[HSE06] Ag2ZnAsS4 [#121]: V/N = 22.5 Å³ per atom
[rev-vdW-DF2] Au2MgZnAs2 [#115]: N(E) within ~0.2 eV of E_F = 0.238 states/eV per atom
[PBEsol] RhIn2 [I4/mcm]: V/N = 19.5 Å³ per atom
[HSE06] Sn3Ge2S10 [P-3m1], -2.4% biaxial strain in the (0001) plane: calculated E_g = 1.38 eV
[HSE06] Ti3In [#139], uniaxial ε_[001] = +2%, ε_⊥ = 0 (remark: without LO-TO splitting): highest-frequency Γ mode without LO–TO splitting = 280 1/cm
[HSE06] Li2AgSO4F [#111]: maximum phonon frequency at Γ (simulation cell) = 1132 1/cm
[HSE06] W4Si3Ge5 [Imm2], at 10 GPa: N(E) within ~0.4 eV of E_F = 0.097 states/eV per atom
[PET-MAD-S 1.6+D3(BJ) (machine-learned potential)] Bi4Se4Br3Cl [#8]: lowest zone-center optical phonon frequency (negative if imaginary) = 19.95 1/cm
[HSE06] CdMgSSe [#160], under biaxial strain of +1.5% in the (0001) plane: calculated smallest valence-to-conduction band gap at the same k-point = 2.191 eV
[HISS] Ti2Ni3Al [#123]: V/N = 12.7 Å³ per atom
[r²SCAN] CaCuGa2Ge [#107]: N(E) within ~0.2 eV of E_F = 0.202 states/eV per atom, Drude plasma energy ħω_p averaged over directions = 5.294 eV, in-plane Drude plasma frequency = 6.162 eV, bare c-axis plasma frequency ω_p,c = 2.851 eV, ρ × λ (directional average) = 18.20 10⁻¹⁶ Ω m², (ρλ)_ab = 13.56 10⁻¹⁶ Ω m²
[HSE06] KBrF6 [#148]: calculated smallest valence-to-conduction band gap at the same k-point = 5.167 eV
[PBEsol] TaW2 [#67]: electron-phonon coupling constant λ = 0.246, electron mean free path at room temperature = 16.34 nm
[r²SCAN] InGa2AlO6 [#148]: effective mass of electrons = 0.29 m_e
[PBEsol] Li8PoTe3 [#221]: bulk modulus B_0 = 26 GPa
[HSE12s] L12 TiIr3 [Pm-3m]: V/N = 14.0 Å³ per atom; vs experiment: volume = 14.36 Å³/atom (diffraction)